DFT results

a hybrid's calculation of manganese's light (HSE06 ΔSCF on r2SCAN+U's structure, scaled to measurement) run on MgZrO3 (magnesium zirconate) (space group #161) finished: Mn²⁺ emission energy = 1.663 eV
DFT (r2SCAN) run on NbSi(110) (space group #71) finished: γ_surf = 1.9 J/m2